Computed values

rock-salt BaSe
functional: PET-OMAD-S (machine-learned potential)
V/N: 35.3 Å3/atom
measured: volume 35.94 Å³/atom (diffraction)

hexagonal delafossite CuO<sub>2</sub>Y
functional: WC
V/N: 15.2 Å3/atom

zinc-blende BP (F-43m, #216)
functional: DFT (PBEsol)
V/N: 11.6 Å3/atom
measured: volume 11.68 Å³/atom (diffraction)

AgAl<sub>5</sub> (P2/m, #10)
functional: EAM (force field)
V/N: 16.6 Å3/atom

B<sub>3</sub>InN<sub>4</sub> (P-43m, #215), +0.75% (001) biaxial strain
functional: GFN1-xTB (tight binding)
V/N: 8.3 Å3/atom

AsGa, under uniaxial strain of +2.4% in the [110] direction
functional: bond-order (force field)
V/N: 23.0 Å3/atom
measured: unstrained AsGa (F-43m): volume 22.59 Å³/atom (diffraction)

B2 AlCo
functional: DFT (PBEsol)
V/N: 11.2 Å3/atom

bcc K, external pressure of 6 GPa
functional: DFT (PBE)
V/N: 41.0 Å3/atom
measured: K (Im-3m) at ambient pressure: volume 75.62 Å³/atom (diffraction)

half-Heusler PtSnTi
functional: DFT (PBEsol)
V/N: 19.4 Å3/atom
measured: volume 19.48 Å³/atom (diffraction)

Ca<sub>2</sub>N (R-3m, #166), external pressure of 3 GPa
functional: DFT-LDA
V/N: 20.7 Å3/atom
measured: Ca2N (R-3m) at ambient pressure: volume 24.02 Å³/atom (298 K, diffraction)

TiRh3 (Pm-3m)
functional: DFT (PBE)
V/N: 14.3 Å3/atom
measured: volume 13.96 Å³/atom (diffraction)

PdSe<sub>3</sub>Sr<sub>2</sub> (Immm, #71)
functional: SevenNet-l3i5 (machine-learned potential)
V/N: 27.9 Å3/atom

TiPdGe (F-43m)
functional: PET-OMAD-S (machine-learned potential)
V/N: 17.0 Å3/atom
measured: TiPdGe (P-62m): volume 15.52 Å³/atom (293 K, diffraction)

rock-salt CsCl (Fm-3m)
functional: PET-OMAD-S (machine-learned potential)
V/N: 40.9 Å3/atom
measured: volume 43.24 Å³/atom (diffraction)

ordered Sc<sub>0.5</sub>Al<sub>0.5</sub>N (P3m1, #156), +2.4% (0001) biaxial strain
functional: PET-OMAD-S (machine-learned potential)
V/N: 12.3 Å3/atom

zinc-blende CSi, under uniaxial strain of -0.8% in the [110] direction
functional: GFN1-xTB (tight binding)
V/N: 11.2 Å3/atom
measured: unstrained CSi (F-43m): volume 10.35 Å³/atom (diffraction)